First-principles data

Calculations on NbW₇ (Im3̄m, cubic) with rVV10 yield a calculated E_gap of 0.00 eV.
Calculations on cubic Li₂S ([111] axis strained by -3%, remaining dimensions unchanged) with LDA yield a calculated E_gap of 3.04 eV.
With r2SCAN+SOC, we obtain for ZrTe (P6̄m2, hexagonal) (+2.4% axial strain in the [0001] direction) a calculated E_gap of 0.00 eV.
With r²SCAN, we obtain for In₃GaN₄ (R3̄m, rhombohedral) a calculated E_gap of 0.74 eV.
With revPBE+D3(BJ), we obtain for wurtzite CdSe (P63mc) a calculated E_gap of 0.74 eV. In experiments on CdSe (P63mc), the band gap is 1.74 eV (300 K).
Calculations on B₃N₂As (I4̄m2, tetragonal) (ε_biax = +1.6% in the (001) plane) with HSE06 yield a calculated E_gap of 1.82 eV.
With PBE0, we obtain for α-quartz SiO₂ a calculated E_gap of 8.34 eV. As measured, it has a band gap of 8.9 eV (hexagonal, direct).
With r²SCAN, we obtain for Mo2AsSb (P-6m2) a calculated E_gap of 0.00 eV.
Calculations on beta-Sn with PW91 yield a calculated E_gap of 0.00 eV. When Sn (I41/amd) is measured, the band gap is 0 eV (a metal, no gap).
With HSE06@PBE, we obtain for MgZnO₂ (P4/mmm, tetragonal) ([001], [100] shear strain component = +4.5%) a calculated E_gap of 3.47 eV. Measurements on Mg0.5Zn0.5O (alloy) find a band gap of 4.5 eV (film).
With PBEsol, we obtain for HfPdPb (F4̄3m, cubic) (remark: doubtful) a calculated E_gap of 0.29 eV.
With PBEsol, we obtain for hawleyite (CdS) (ε_biax = +1.2% in the (001) plane) (remark: doubtful) a calculated E_gap of 0.94 eV. When unstrained CdS (sphalerite, F-43m) is measured, the band gap is 2.42 eV (298 K).
With HSE06@PBE, we obtain for CsRb₃H₄ (Pm3̄m, cubic) a calculated E_gap of 3.37 eV.
With GW (G₀W₀@PBE), we obtain for 2H-SiC (P63mc) (+3% biaxial strain in the (0001) plane, other dimensions held) a calculated E_gap of 3.27 eV. Measurements on unstrained SiC (2H, P63mc) find a band gap of 3.2 eV.
Calculations on HgTe (F-43m) (at 4 GPa) with PBEsol+D3(BJ) yield a calculated E_gap of 0.00 eV. In the lab, HgTe (F-43m) at ambient pressure shows a band gap of 0 eV (a semimetal, at an unstated temperature).
Calculations on NiRuCu₂ (I4/mmm, tetragonal) (keeping the NiAgCu₂ lattice) with PW91 yield a calculated E_gap of 0.00 eV.